ilmenite CdSnO3 in R-3 was studied in HSE06, where its volume equals 13.0 Å³/atom.
Within r2SCAN+rVV10, Pb3V2O8 in R-3m is found to have a volume of 14.3 Å³/atom. In experiments on it, the volume is 16.27 Å³/atom (diffraction).
Li5Al3Si2As2 in I-4m2 was studied in HSE06, where its volume equals 17.4 Å³/atom.
the strontium tin selenide Sr₂SnSe₃ in Pnma was studied in r2SCAN+rVV10, where its volume equals 29.7 Å³/atom.
Within r²SCAN, intermetallic Li₂In₃ in Cmmm is found to have a volume of 21.3 Å³/atom.
WBa₃O₃N₂ in I4cm was studied in r2SCAN+rVV10, where its volume equals 18.2 Å³/atom.
the thallium chromium sulfide TlCrS₂ in R3̄m was studied in r²SCAN, where its volume equals 20.8 Å³/atom. As measured, TlCrS2 (R3m) has a volume of 19.80 Å³/atom (diffraction).
RBBF in R32 was studied in r²SCAN, where its volume equals 12.5 Å³/atom. As measured, RbBe2(BO3)F2 (R32) has a volume of 12.53 Å³/atom (293 K, diffraction).
Within PBEsol, the lithium nickel nitride Li₂NiN in P6/mmm is found to have a volume of 10.6 Å³/atom.
Within r²SCAN, intermetallic KPbBi in P6̄m2 is found to have a volume of 34.2 Å³/atom.
LaAu3In4 in R-3m was studied in r²SCAN, where its volume equals 25.4 Å³/atom.
ThAsTe₂ in Cmcm was studied in r2SCAN+rVV10, where its volume equals 28.7 Å³/atom.
BaGeP₂S₆ in Pc was studied in r2SCAN+rVV10, where its volume equals 24.5 Å³/atom.
Within r²SCAN, Ca3Hg in Pnma is found to have a volume of 35.3 Å³/atom.
Within HSE06, glaserite tripotassium sodium disulfate is found to have a volume of 14.9 Å³/atom. Experimentally, it has a volume of 14.59 Å³/atom (diffraction).
Within r2SCAN+rVV10, intermetallic Cs₆PtPb₈ in R3̄ is found to have a volume of 45.6 Å³/atom.